Simulation summary

crystal; space group; system; functional; remark; theoretical E_g [eV]; experimental value
hexagonal Zr2Hf; P6/mmm; -; HSE12s+SOC; -; 0.00; Zr2Hf (phase not stated): band gap 0 eV (a metal, no gap)
orthorhombic WV2TiN2 (010) surface; Imm2; 4.2 Å slab; PBEsol; -; 0.00; -
hexagonal LaH3O3 (0001) surface; -; 5.7 Å slab; evGW0@r2SCAN; doubtful; 7.28; -
rhombohedral La2AsTe; R-3m; -; r²SCAN; -; 0.00; -
CsVCl6; C2/m; (010) surface, 10.3 Å film; HSE06; -; 1.91; -
NbWTi4Si2C8; Pm; -; PBEsol; -; 0.00; -
orthorhombic Cu2BaSe2 (001) surface; Pnma; 16.0 Å slab; HSE12s; -; 1.71; bulk Cu2BaSe2 (Pnma): band gap 1.63 eV (diffuse reflectance)
orthorhombic RuNiLaGe2; F222; -; HSE06; -; 0.00; -
triclinic ZnSnO2 (001) surface; P-1; 4.4 Å slab; HISS; -; 3.55; -
Cs2Li3Br5; C2/m; -; HSE06; -; 5.57; -
tetragonal AcLi2BS4 (100) surface; I-42m; 6.3 Å slab; r²SCAN; -; 2.37; -
MoCoGa; F-43m; (110) surface, 5.9 Å film; r2SCAN+rVV10; -; 0.00; -
monoclinic ordered In0.8Al0.2P0.4Sb0.6 (010) surface; Cm; 6.5 Å slab; EV93; -; 0.59; -
RhInO3 perovskite (100) surface; -; 8.1 Å slab; HISS; -; 2.60; -
LaO; -; slab model of the (110) surface, ~10 Å thick, outermost La replaced by Lu; HISS; -; 0.00; -
orthorhombic InRuZr; Cmcm; -; HSE06; -; 0.00; -
tetragonal AgMg3Ba4 (110) surface; P4/mmm; 14.8 Å slab; HSE06; -; 0.00; -
Ir4Rh5Ni; P4/mmm; (110) surface, 5.7 Å film; HSE06; -; 0.00; -
monoclinic In3Ni7 (010) surface; C2/m; 7.6 Å slab; r²SCAN; -; 0.00; -
RhPdGa; I4mm; (100) surface, 11.6 Å film; r²SCAN; -; 0.00; -
hexagonal Zr2N2Te (11-20) surface; P6_3/mmc; 5.5 Å slab; HISS; -; 1.65; -
Ga6Al4P8SbAs; Pm; -; B3LYP; -; 1.66; -
RhSbSe4; C2/m; -; r2SCAN+D3(BJ); -; 0.44; -
monoclinic Hg2MgTe3 (010) surface; Cc; 13.7 Å slab; PBEsol; -; 0.83; -